DFT results

- diamond cubic silicon: mBJ median ħω of optical transitions 4.420 eV
- hexagonal Rh<sub>3</sub>Ir in P6<sub>3</sub>/mmc: PET-OMat-S (machine-learned potential) heat of formation 0.03 eV per atom
- tetragonal FeCu<sub>12</sub>In<sub>3</sub> in P4/mmm, +4.5% strain along the [100] axis, no transverse cell relaxation: HSE06 near-Fermi-level density of states (DOS, window half-width ≈ 0.4 eV) 0.261 states/eV per atom, spin polarisation in the vicinity of the Fermi level -10.29 %, maximum atom-resolved spin moment 3.414 Bohr magnetons
- orthorhombic CuIrAl<sub>10</sub> in Pmmm, shear strain of +2.25% between the [010] and [001] directions: MACE-MPA-0 (machine-learned potential) energy relative to the unstrained structure 0.633 meV/atom, shear stress 0.581 GPa
- orthorhombic Sc<sub>3</sub>YGaN<sub>5</sub> in Imm2: HSE06 heat of formation -1.60 eV per atom
- orthorhombic Fe<sub>3</sub>Pt<sub>2</sub>PdNi<sub>6</sub> in Pmm2, at 10 gigapascals: LDA net magnetization 1.10 μB per atom
- triclinic C<sub>8</sub>H<sub>7</sub>BrS<sub>2</sub> in P-1: DD-r2SCANH calculated lowest direct bandgap 3.354 eV
- tetragonal Hf<sub>4</sub>Ni<sub>4</sub>TlInSb<sub>2</sub> in I-4, at the lattice parameters of Hf<sub>4</sub>Pt<sub>4</sub>TlInSb<sub>2</sub>: HSE06 calculated lowest direct bandgap 0.321 eV
- Mg4Sc5Ni in P4/mmm: LDA elastic stiffness constant C<sub>33</sub> 62.97 GPa, elastic stiffness constant C<sub>44</sub> 50.98 GPa, ν (Hill average) 0.304, longitudinal acoustic velocity (polycrystalline average) 5.583 km/s, polycrystalline transverse sound velocity 2.963 km/s, θ<sub>D</sub> from elastic constants 360.8 K
- Ir7Zn in Fm-3m: rMS-RPBEl (remark: doubtful) near-Fermi-level density of states (DOS, window half-width ≈ 0.2 eV) 0.743 states/eV per atom
- monoclinic Cu<sub>4</sub>Ag<sub>2</sub>Al<sub>9</sub> in C2/m, [010] axis strained uniaxially by +0.75%: PBEsol near-Fermi-level density of states (DOS, window half-width ≈ 0.4 eV) 0.325 states/eV per atom, energy relative to the unstrained structure 0.332 meV/atom, stress along the uniaxial loading direction (positive for tension) 0.913 GPa
- triclinic C<sub>14</sub>H<sub>14</sub>N<sub>4</sub>Se<sub>6</sub> in P-1: r2SCAN (remark: doubtful: it includes the strain energy of another functional's geometry) heat of formation 0.05 eV per atom
- trigonal Hf<sub>2</sub>TiSe<sub>3</sub>Te<sub>3</sub> in P3m1: MS-PBEl (remark: doubtful: it includes the strain energy of another functional's geometry) heat of formation -1.04 eV per atom
- orthorhombic Cs<sub>4</sub>Ag<sub>2</sub>PAs in Amm2, +1.6% biaxial strain in (100), no Poisson relaxation: PBEsol (remark: doubtful) electron effective mass m* 0.54 m₀
- orthorhombic Ba<sub>3</sub>Zn<sub>2</sub>O<sub>5</sub> in Immm: r2SCAN (remark: doubtful) directional harmonic mean hole mass ⟨1/m<sub>h</sub>*⟩⁻¹ 1.820 m₀
- tetragonal TiVF<sub>6</sub> in I4/mmm, at the lattice parameters of ZrVF<sub>6</sub>: rSCAN net magnetization 0.00 μB per atom
- Ba3MgTa2O9 in P-3m1, at 9 GPa: PBEsol (remark: doubtful) directional harmonic mean hole mass ⟨1/m<sub>h</sub>*⟩⁻¹ 1.213 m₀
- GaVO4 in Pnc2, on the lattice of GaNbO4: PBEsol directional harmonic mean hole mass ⟨1/m<sub>h</sub>*⟩⁻¹ 1.905 m₀
- triclinic Li<sub>2</sub>Ba<sub>7</sub>Sn<sub>2</sub>P<sub>12</sub>O<sub>40</sub> in P-1: RS-DDH calculated E<sub>g</sub> 6.74 eV
- monoclinic C<sub>6</sub>Cl<sub>4</sub>O<sub>6</sub>Ru<sub>2</sub> in C2/m, at 2 gigapascals: r2SCAN+rVV10 electron effective mass m* 2.27 m₀
- orthorhombic ZnGeP<sub>2</sub> (zinc germanium phosphide) in Aem2: PBEsol mean atomic volume 19.9 Å^3/atom; vs measured: ZnGeP2 (I-42d): volume 20.05 Å³/atom (diffraction)
- B4 zinc oxide, shear strain of +1.5% between the [11-20] and [1-100] directions: Tersoff (force field) energy relative to the unstrained structure 0.392 meV/atom, shear stress 0.701 GPa
- tetragonal Sr<sub>2</sub>TeSe<sub>2</sub> in I4/mmm, at 4 gigapascals: r2SCAN directional harmonic mean hole mass ⟨1/m<sub>h</sub>*⟩⁻¹ 0.506 m₀
- La5ZnPb3 in P63/mcm, -0.8% biaxial strain in the (0001) plane: r2SCAN a 9.744 Å, c-axis lattice parameter 7.041 Å, density 7.924 g/cm3, mean NN distance 3.267 Å, shortest Pb nearest-neighbour distance 3.288 Å, longest Pb bond length in the first coordination shell 3.694 Å